Computed values

Formula & Symmetry & System & Theory & Remark & Room-temperature resistivity [uOhm cm] & expt. \\
\hline
body-centered cubic tantalum metal & - & under biaxial strain of +1% in the (001) plane & r2SCAN & - & 15.0 & unstrained Ta (bcc, Im-3m): resistivity 13 μΩ cm (298 K) \\
Pt2Cu & P-3m1 & at the lattice parameters of Al2Cu & PBEsol & - & 9.8 & - \\
L12 Pt3Sn & Pm-3m & at 4 GPa & PBEsol & doubtful & 51.7 & Pt3Sn (Pm-3m): resistivity 162 μΩ cm (film, 60 nm, 295 K, DC transport on a Hall bar) \\
SrAg5 & P6/mmm & - & PBEsol & - & 7.2 & - \\